Simulation summary

Compound, Space group, Case, experimental value, Theory, Remark, Result
Ge1 Hf2 O8 Si1, I-4, "bismuth substitutional on hafnium (site 2 of 2), 1-in-4 replacement", -, DFT (PBEsol), -, "lattice parameter along the a axis 4.820 Å; lattice constant c 10.62 Å; ⟨d_NN⟩ (dopant site, 8-fold coordination) 2.304 Å; volumetric strain based on volume per atom 3.886 %"
ordered In0.5Ga0.5Te, -, 2D sheet, -, MS2, doubtful: it includes the strain energy of another functional's geometry, mixing energy relative to isostructural GaTe and InTe sheets 10.97 meV atom⁻¹
B2 CoFe, Pm-3m, "(110)-oriented surface, t_film = 6.0 Å", -, DFT (PBE), -, work function Φ 4.83 eV
MgTe, F-43m, -, -, DFT (PBE), -, average high-frequency dielectric constant 5.496; n_∞ (orientational average) 2.344; signed birefringence (n_ε − n_ω) 0.000
Na1 Pb1, P4/mmm, -, Na1 Pb1 (I41/acd): formation enthalpy = -45.9 kJ/mol (298 K), DFT (PBEsol), -, formation energy from the elements -0.15 eV atom⁻¹
Ni5 Pd1, P2/m, "(001)-oriented surface, t_film = 12.2 Å", -, DFT (PBEsol), -, specific surface energy 2.39 J m-2
Pt1 Se4 Sn1, P-3m1, "neutral missing selenium atom (next to 3 Sn), 24-atom supercell, referenced to the pure elements", -, PET-MAD-S 1.6 (machine-learned potential), doubtful: it includes the strain energy of another functional's geometry, defect formation energy 1.58 eV
L10 iron palladium, -, "(110)-oriented surface, t_film = 3.8 Å", -, DFT (PBE), -, mean nearest-neighbour (NN) spacing 2.541 Å; height difference between the highest and lowest nuclei in the film 1.954 Å; minimum nearest-neighbour distance 2.493 Å
titanium monoaluminide, Pmmm, -, -, DFT (PBEsol), -, "near-Fermi-level density of states (DOS, window half-width ≈ 0.2 eV) 0.959 states/eV per atom"
ZrNCl, R-3m, "sheet, 1 layer", -, r²SCAN+D3(BJ), -, hole eff. mass (directional harmonic avg.) 2.220 m_e
ordered Sn0.25Si0.75, Pmn2_1, "(100)-oriented surface, H-terminated 6.0 Å slab", -, rVV10, -, CBM depth below vacuum 3.47 eV
Br1 F1 N2 Ti2, Pmm2, "2D sheet, layer count 1", -, PBE+D3(BJ), doubtful, CBM depth below vacuum 5.95 eV
tetragonal rutile stannic oxide, -, "(001)-oriented surface, t_film = 9.7 Å", "SnO2 (rutile, P42/mnm): ionisation energy = 8.5 eV", optB86b-vdW, -, E_vac − E_VBM 6.69 eV
Mo4S3Se5, P3m1, -, -, r²SCAN+D3(BJ), -, lattice parameter along the a axis 3.251 Å; lattice constant c 25.52 Å
palladium, -, "(111)-oriented surface, t_film = 4.5 Å", -, DFT (PBEsol), -, mean nearest-neighbour (NN) spacing 2.741 Å; height difference between the highest and lowest nuclei in the film 2.255 Å; minimum nearest-neighbour distance 2.741 Å
L10 FeNi, P4/mmm, "(110) surface, 3.5 Å film", -, DFT (r2SCAN), doubtful: it includes the strain energy of another functional's geometry, specific surface energy 2.53 J m-2
Pt2Mo-type VNi2, -, "(001)-oriented surface, t_film = 18.8 Å", -, DFT (PBEsol), -, "near-Fermi-level density of states (DOS, window half-width ≈ 0.2 eV) 1.041 states/eV per atom"
K3 O8 Ta1, I-42m, "cesium substitutional on potassium (4-fold site), 1-in-6 replacement", -, DFT (r2SCAN), -, computed largest energy gap near the Fermi level 3.937 eV; computed energy gap between occupied and unoccupied states 3.937 eV
Ga1 Hf1, P-6m2, -, -, PET-OMat-S (machine-learned potential), -, formation energy from the elements -0.27 eV atom⁻¹
Mn4Co2CuAuAl8, Fmmm, -, -, DFT (PBEsol), -, formation energy from the elements -0.33 eV atom⁻¹
chalcopyrite silver gallium diselenide, -, "(110)-oriented surface, t_film = 8.4 Å", -, DFT (PBE), -, E_vac − E_VBM 5.64 eV
NaCl-type lanthanum monoarsenide, -, -, formation enthalpy = -1.58 eV/atom (NaCl structure), DFT (r2SCAN), -, formation energy from the elements -1.86 eV atom⁻¹
In6 N5 P1, P31m, "(10-10)-oriented surface, t_film = 5.5 Å", -, DFT (PBEsol), -, specific surface energy 1.35 J m-2
C1 Si9, R3m, "boron substitutional on carbon, 1-in-4 replacement", -, DFT (r2SCAN), -, "near-Fermi-level density of states (DOS, window half-width ≈ 0.4 eV) 0.083 states/eV per atom"